According to DFT-PBE, Ta2MgB6 (space group P6/mmm, no. 191) has an energy of formation of -0.54 eV per atom.
According to G0W0 from r2SCAN, Cs3PO3Se (space group P2_1/m, no. 11) has a theoretical excess of the least direct gap over the band gap by G0W0, before the exciton of 0.00 eV.
At the DFT-HSE06 level, VCaHO2 (space group P4/mmm, no. 123) shows a volume of 10.5 Å³ per atom.
According to the Wannier-Mott model (on r2SCAN's masses and permittivity), NbTl3Te4 (space group I-43m, no. 217) (remark: by the Wannier-Mott model) has a theoretical binding energy of the exciton that the optical gap counts of 0.04 eV.
At the DFT-HSE06 level, Sr4GeO6 (space group R-3c, no. 167) shows a net moment of 0.00 μB per atom.
According to r2SCAN+rVV10, Cs3Sb7 (space group R3m, no. 160) has a volume of 49.1 Å³ per atom.
According to HSEsol, Sr4BaO5 (space group C2/m, no. 12) has a net moment of 0.00 μB per atom.
At the r2SCAN+rVV10 level, CsICl2 (space group P4/mmm, no. 123) shows a volume of 41.6 Å³ per atom. Experimentally, CsICl2 (R-3m) has a volume of 35.27 Å³/atom (diffraction).